Calculated properties

| crystal | symmetry | functional | remark | result | observed |
|---|---|---|---|---|---|
| La3Tl | Pm-3m, no. 221 | r2SCAN meta-GGA | - | cell volume per atom 32.7 A^3/atom | volume 32.39 Å³/atom (diffraction) |
| Heusler YPd2Pb | Fm-3m, no. 225 | r2SCAN meta-GGA | - | theoretical density 10.55 g cm⁻³; energy relative to competing phases 11 meV atom⁻¹; cohesive energy (E_coh) 4.53 eV/atom; density of states at the Fermi energy 0.46 per eV per atom | - |
| BiPS4 | P-1, no. 2 | r²SCAN+D4 | - | E_form -0.38 eV/atom | - |
| BaAu2Ga2 | I4/mmm, no. 139 | r2SCAN meta-GGA | - | cell volume per atom 23.2 A^3/atom | - |
| smirnite (Bi2O2(TeO3)) | - | r2SCAN meta-GGA | without LO-TO splitting | highest-frequency Γ mode without LO–TO splitting 765 cm-1 | Bi2O2(TeO3) (Aem2): highest zone-centre phonon 762 cm⁻¹ (nanostructure, 20 nm, Raman) |
| Li2BeSi | F-43m | r2SCAN meta-GGA | - | cell volume per atom 11.8 A^3/atom | - |
| Cu2ZnB2Se5 | C2 | DD-r²SCANH with spin-orbit coupling | - | calculated bandgap energy 2.50 eV | - |
| YPtI | R-3m | HSE06 hybrid DFT | - | calculated minimum direct energy gap 0.95 eV; calculated band-gap energy (incl. SOC) 0.79 eV | - |